Simulation summary

crystal & space group & case & theory & V/N [Å³/atom] & observed \\
\hline
Ti & P6/mmm & - & r²SCAN & 17.1 & Ti (P63/mmc): volume = 17.64 Å³/atom (diffraction) \\
In0.208Lu1.792O3 & Ia-3 & random alloy & r²SCAN & 13.8 & - \\